Crystal & Space group & System & Functional & Remark & Result & observed \\
\hline
BiTe & P63/mmc & - & DFT-PBEsol & - & average volume per atom 31.5 Å³/atom & BiTe (P-3m1): volume 33.89 Å³/atom (diffraction) \\
rhombohedral WNbV2C3 & R3m & - & DFT-PBEsol & - & average volume per atom 10.6 Å³/atom & - \\
trigonal V4ZrS10 & P-3m1 & biaxially strained by -2% in the (0001) plane & DFT (LDA) & - & net magnetic moment μ 0.01 μ_B/atom & - \\
rhombohedral Cs4CdBi2Cl12 & R-3m & - & DFT-r2SCAN & - & harmonic mean of the directional hole effective masses 1.281 m0 & - \\
NbCo2Pb & Fm-3m & - & DFT-HSE06 & - & electronic density of states near the Fermi level (within about 0.2 eV) 0.199 states/eV per atom; spin polarization near the Fermi level 97.15 %; largest single-site spin moment (m_max) 1.617 μB & - \\
Cu2AlGaSSe3 & P1 & - & DFT-r2SCAN & - & electron effective mass m* 0.15 m0 & - \\
monoclinic Ti2TaS6 & C2/m & - & DFT-r2SCAN & doubtful: it includes the strain energy of another functional's geometry & ΔHf -1.43 eV atom⁻¹ & - \\
orthorhombic V4Au & Fmmm & - & PET-OMat-S (machine-learned potential) & - & frequency of the lowest Γ-point optical mode (negative values denote imaginary frequencies) 21.67 1/cm & - \\